{"formula": "Sr0.1Ca0.9WO4", "sg": "I4_1/a, #88", "case": "configurationally random alloy", "xc": "DFT (r2SCAN)", "E_form [eV/atom]": -2.88}
{"formula": "Ni0.5Mn0.5WO4", "sg": "P2/c, #13", "case": "configurationally random alloy", "xc": "r2SCAN+U", "E_form [eV/atom]": -2.09}
{"formula": "Ag2CuAsS4", "sg": "I-4", "xc": "DFT (r2SCAN)", "E_form [eV/atom]": -0.19}
{"formula": "Pb0.867Cr0.133Te", "sg": "Fm-3m, #225", "case": "configurationally random alloy", "xc": "r2SCAN+rVV10", "E_form [eV/atom]": -0.43}
{"formula": "DyCo0.25Ru0.75Si", "sg": "Pnma, #62", "case": "configurationally random alloy", "xc": "DFT (r2SCAN)", "E_form [eV/atom]": -0.84}
{"formula": "NbO-type tungsten mononitride", "observed": "WN (phase not stated): formation enthalpy -24 kJ/mol, or -0.124 eV/atom", "xc": "DFT (r2SCAN)", "E_form [eV/atom]": -0.48}
{"formula": "AgAl3As2Se2", "sg": "P-4m2, #115", "xc": "DFT (r2SCAN)", "E_form [eV/atom]": -0.67}
{"formula": "chromium pentafluoride (CrF5)", "sg": "Pbcm, #57", "observed": "formation enthalpy -1244 kJ/mol (give or take 0.021, at 298 K, from gas-phase and heterogeneous equilibria)", "xc": "r2SCAN+U+rVV10", "E_form [eV/atom]": -2.29}
{"formula": "Ruddlesden-Popper strontium orthotitanate", "sg": "I4/mmm, #139", "observed": "formation enthalpy -2288 kJ/mol (298 K, Kubaschewski's thermochemical tables)", "xc": "DFT (r2SCAN)", "E_form [eV/atom]": -3.35}
{"formula": "SrLaPd", "sg": "Cmcm", "xc": "r2SCAN+rVV10", "E_form [eV/atom]": -0.50}
{"formula": "Bi2Te2.667Se0.333", "sg": "R-3m, #166", "case": "configurationally random alloy", "xc": "r2SCAN+rVV10", "E_form [eV/atom]": -0.28}
{"formula": "TlUTe2Br", "sg": "P2_1/m, #11", "xc": "r2SCAN+rVV10", "E_form [eV/atom]": -0.94}
{"formula": "Li15Nb16O48", "sg": "R3, #146", "xc": "DFT (r2SCAN)", "E_form [eV/atom]": -2.76}
{"formula": "RhBi2", "sg": "C2/m, #12", "xc": "r2SCAN+rVV10", "E_form [eV/atom]": -0.18}
{"formula": "cubic lead zirconate", "xc": "DFT (r2SCAN)", "E_form [eV/atom]": -2.65}
{"formula": "Fe3N2", "sg": "Pbcm", "xc": "DFT (r2SCAN)", "E_form [eV/atom]": 0.03}
{"formula": "Hg2(H4TeO6)(H6TeO6)·2H2O", "sg": "P-1, #2", "xc": "r2SCAN+rVV10", "E_form [eV/atom]": -0.99}
{"formula": "Al0.633Ru0.367P", "sg": "F-43m", "case": "random alloy", "xc": "DFT (r2SCAN)", "E_form [eV/atom]": -0.43}
{"formula": "Na4Pt3TiO8", "sg": "C2/m", "xc": "DFT (r2SCAN)", "E_form [eV/atom]": -1.57}
{"formula": "lead(II) oxide (PbO)", "sg": "P6_3mc, #186", "observed": "PbO (phase not stated): formation enthalpy -217.86 kJ/mol, or -1.129 eV/atom (298 K)", "xc": "r2SCAN+rVV10", "E_form [eV/atom]": -1.19}
{"formula": "Cd0.75Mn0.25Se", "sg": "P6_3mc, #186", "case": "configurationally random alloy", "xc": "r2SCAN+rVV10", "E_form [eV/atom]": -0.77}
{"formula": "Ba5Mo2O10", "sg": "Cc, #9", "xc": "r2SCAN+U", "E_form [eV/atom]": -2.73}
{"formula": "Y6W0.75Te0.25O12", "sg": "R-3", "case": "random alloy", "xc": "DFT (r2SCAN)", "E_form [eV/atom]": -3.57}
{"formula": "silicon diselenide (SiSe2)", "sg": "P2_1/c, #14", "observed": "SiSe2 (phase not stated): formation enthalpy -177.6 kJ/mol (single crystal, 298.15 K, fluorine combustion calorimetry)", "xc": "r2SCAN+rVV10", "E_form [eV/atom]": -0.50}
{"formula": "Al0.25Tb0.75B2", "sg": "P6/mmm", "case": "random alloy", "xc": "DFT (r2SCAN)", "E_form [eV/atom]": -0.45}
{"formula": "manganese(II) phosphate (Mn3(PO4)2)", "sg": "P2_1/c, #14", "observed": "Mn3(PO4)2 (phase not stated): formation enthalpy -771 kcal/mol (298 K)", "xc": "r2SCAN+U", "E_form [eV/atom]": -2.43}
{"formula": "V3Ge0.75Ga0.25", "sg": "Pm-3n", "case": "random alloy", "xc": "DFT (r2SCAN)", "E_form [eV/atom]": -0.35}
{"formula": "Zr4AlC2", "sg": "Cmcm, #63", "xc": "DFT (r2SCAN)", "E_form [eV/atom]": -0.73}
{"formula": "NpSnBr6", "sg": "C2/m, #12", "xc": "r2SCAN+rVV10", "E_form [eV/atom]": -1.31}
{"formula": "calcium peroxide (CaO2)", "sg": "Pna2_1, #33", "observed": "CaO2 (I4/mmm): formation enthalpy -157.5 kcal/mol", "xc": "DFT (r2SCAN)", "E_form [eV/atom]": -2.16}
{"formula": "Mo0.5Ir0.5O2", "sg": "P4_2/mnm, #136", "case": "configurationally random alloy", "xc": "r2SCAN+U", "E_form [eV/atom]": -1.54}
{"formula": "Sr3Ta2O8", "sg": "C2/c, #15", "xc": "DFT (r2SCAN)", "E_form [eV/atom]": -3.24}